Fe2AlB2 (Cmmm), Zn substituting for Al, 20% Zn by AM05 -> electronic density of states near the Fermi level (within about 0.4 eV) 0.542 states/eV per atom, spin polarisation of the electronic states near the Fermi level -7.02 %, net spin magnetization integrated over the cell 11.66 μB, highest spin moment of any atom 1.198 μB
rhombohedral lithium barium niobium oxide (LiBa5Nb4O15) (R-3m, no. 166), Sb atom occupying a Nb lattice site (Sb(Nb)) (3-fold site), on 1 of 4 sublattice sites by r2SCAN meta-GGA -> substitution energy 5.3 eV
monoclinic Pb2As3O6Br (P21/m, no. 11), S atom occupying a Br lattice site (S(Br)), on 1 of 4 sublattice sites by HSE06 hybrid DFT -> calculated width of the largest electronic gap close to EF 2.478 eV, calculated gap between the highest occupied and lowest unoccupied levels 1.651 eV, net spin magnetization integrated over the cell 1 μB, highest spin moment of any atom 0.814 μB
triclinic beryllium selenide (BeSe8) (P1, no. 1), distant dopant pair by HSE06+D3(BJ) -> calculated width of the largest electronic gap close to EF 1.083 eV, calculated gap between the highest occupied and lowest unoccupied levels 1.083 eV
tetragonal strontium tantalum niobium oxide (Sr2TaNbO6) (P4/mmm, no. 123), neutral Nb-on-Sr antisite defect (Nb(Sr)), 40-atom supercell, referenced to the pure elements by HSE06 hybrid DFT (remark: doubtful: it includes the strain energy of another functional's geometry) -> ΔEf 4.6 eV
KCrO2 (P63/mmc), (11-20) surface, 7.6 Å film by r2SCAN meta-GGA (remark: not the ground state) -> magnetic moment 0.8 μB per atom
triclinic PdSi3P2 (P1, no. 1) by BEEF-vdW -> V/N 18 Å3/atom
hexagonal NpPd3 intermetallic (P63/mmc, no. 194) by DFT (PBEsol) -> cell length a 5.749 Å, c 9.446 Å, crystal density 13.67 g/cm3, average nearest-neighbor distance ⟨dNN⟩ 2.836 Å, min. internuclear distance 2.776 Å; vs experimental value: a = 5.765, c = 9.545 Å (polycrystal, 295 K, powder X-ray diffraction)
Zr2RuZn (P4/mmm), (110) surface, 4.6 Å film by r2SCAN+D3(BJ)-ATM -> electronic density of states near the Fermi level (within about 0.2 eV) 1.019 states/eV per atom
tetragonal Sc3In2Al intermetallic (P4/mmm, no. 123), neutral Sc vacancy (V(Sc)) (next to 8 In and 4 Sc), 24-atom supercell, referenced to the pure elements by HSE06 hybrid DFT (remark: doubtful: it includes the strain energy of another functional's geometry) -> ΔEf 1.2 eV
In4PSb3 (R3m) by r2SCAN+SOC -> electronic density of states near the Fermi level (within about 0.4 eV) 0.044 states/eV per atom
tetragonal V2PdCu intermetallic (P4/mmm, no. 123), Zn atom occupying a Cu lattice site (Zn(Cu)), on 1 of 8 sublattice sites by r2SCAN meta-GGA -> cell length a 3.631 Å, c 3.990 Å, avg. dopant–NN distance (12 neighbors) 2.673 Å, relative change in mean atomic volume 0.469 %
monoclinic hafnium platinum sulfide (Hf3PtS8) (P2/m, no. 10), 2D sheet, 1 layer thick by optB88-vdW -> harmonic mean of the directional hole effective masses 0.507 m₀
Mo2GaC MAX phase (P63/mmc, no. 194), Ag atom occupying a Mo lattice site (Ag(Mo)), 25% Ag-doped by r2SCAN meta-GGA -> electronic density of states near the Fermi level (within about 0.4 eV) 0.568 states/eV per atom
monoclinic titanium aluminum vanadium carbide (TiAlV2C4) (C2/m, no. 12), (010) face, 4.4 Å slab by MACE-MPA-0 (machine-learned potential) (remark: doubtful) -> surface energy σ 2.5 J/m^2
In4P3As (R3m), (11-20) surface, 6.3 Å film by PBEsol+D3(BJ) -> calculated lowest direct band-gap energy E_dir 0.875 eV
V2MoSi (P42/mmc), neutral Mo vacancy, 32-atom cell by HSE06 hybrid DFT (remark: doubtful: the average over energy may be far from the value at the Fermi level itself, and can even change the other way) -> electronic density of states near the Fermi level (within about 0.4 eV) 0.451 states/eV per atom
triclinic NbSe2Cl2 (P-1, no. 2), Ti atom occupying a Nb lattice site (Ti(Nb)), on 1 of 6 sublattice sites by MS0 -> net spin magnetization integrated over the cell 1 μB, highest spin moment of any atom 0.488 μB
tetragonal barium lanthanum iron sulfide (BaLa2FeS5) (I4/mcm, no. 140), neutral Fe vacancy (V(Fe)), 36-atom supercell, referenced to the pure elements by DFT (PBEsol) (remark: doubtful: it relaxed to a cell whose proportions differ from the given one's by over 8%) -> ΔEf 1.1 eV
tetragonal Nb2IrPd intermetallic (P4/mmm, no. 123), (110) face, 4.0 Å slab by HSE06 hybrid DFT -> calculated bandgap 0.0 eV
keatite (SiO2) (P43212), neutral Si vacancy (site 2 of 2), 36-atom cell by DFT (PBEsol) -> net spin magnetization integrated over the cell 4 μB, highest spin moment of any atom 0.797 μB
rhombohedral W6Fe7 intermetallic (R-3m, no. 166), (10-11) face, 12.0 Å slab by DFT (PBEsol) -> average nearest-neighbor distance ⟨dNN⟩ 2.442 Å, film thickness t from the outermost nuclear positions 11.48 Å, min. internuclear distance 2.293 Å
orthorhombic NaSi3Ge3 (Cmc21, no. 36) by r2SCAN meta-GGA (remark: doubtful: the cell and its end members may not have kept one structure) -> enthalpy of mixing ΔH_mix from the Cmcm end members NaSi6 and NaGe6 21.31 meV atom⁻¹
RaI3Br (P1) by PET-MAD-S 1.6 (machine-learned potential) -> E_f -1.5 eV per atom